At the optB88-vdW level, LaAu2ZnSn (P4/nmm) (remark: doubtful: it includes the strain energy of another functional's geometry) shows a formation energy of -0.5 eV/atom. According to LAK, SrPb2SnTe3S (Pm) (+2% uniaxial strain along [100], other dimensions held) has a mean electron effective mass of 0.34 m_e. According to DFT (PBEsol), Zr2TiCo3Cu6 intermetallic (Fmmm) has a density of states within about 0.4 eV of the Fermi level of 0.385 states/eV per atom. According to GW (G0W0 from r2SCAN), sulphur dioxide (Aea2) (-2% uniaxial strain along [010]) has a calculated smallest direct gap of 7.637 eV. At the DFT (r2SCAN) level, TiCoCuNi (F-43m) (remark: doubtful: a missing or small moment may come from starting with too little spin, or none) shows a density of states within about 0.2 eV of the Fermi level of 0.849 states/eV per atom and a mean Fermi velocity of 2.100 10⁵ m/s. At the hybrid DFT (HSE06) level, the lead iridium oxide Pb6IrO (P-31m) shows a density of states within about 0.2 eV of the Fermi level of 0.453 states/eV per atom, an elastic constant C11 of 66.10 GPa, an elastic constant C12 of 42.77 GPa, an elastic constant C13 of 25.30 GPa, an elastic constant C33 of 68.95 GPa and an elastic constant C44 of -1.60 GPa. At the DFT (PBEsol) level, the copper gold germanide Cu2Au3Ge (Cmmm) shows a density of states within about 0.2 eV of the Fermi level of 0.280 states/eV per atom. At the DFT (PBEsol) level, Mo4V5CrCo2 intermetallic (C2/m) shows a volume of 13 Å³/atom. At the PET-OMat-S (machine-learned potential) level, Hf3Ta3GeSi2 (P-62m) shows a bulk modulus of 167 GPa. According to PET-MAD-S 1.6 (machine-learned potential), PbCdSTe (R3m) (at 1 GPa) has a volume of 27 Å³/atom. According to DFT (PBEsol), UAu2 (Cmmm) has a net magnetic moment of 0.0 μB/atom. According to PET-MAD-S 1.6 (machine-learned potential), the strontium magnesium iridium silicide SrMg2Ir4Si4 (I-42m) (-3% uniaxial strain along [100]) has a volume of 18 Å³/atom. According to DFT-LDA, C16H6Cl2N4 (P21/c) has a mean electron effective mass of 1.96 m_e. According to DFT (r2SCAN), Ti2Ag5 intermetallic (R-3m) has a volume of 17 Å³/atom. At the hybrid DFT (HSE06) level, low cristobalite (silica) shows a calculated smallest direct gap of 7.422 eV and a hole mass (harmonic mean over directions) of 1.667 m_e. In the lab, SiO2 (P42/mnm) shows an optical gap of 8.75 eV (single crystal, 290 K, optical absorption threshold). According to rev-vdW-DF2, ScSb3Se4Te2 (Cm) has a mean electron effective mass of 0.27 m_e.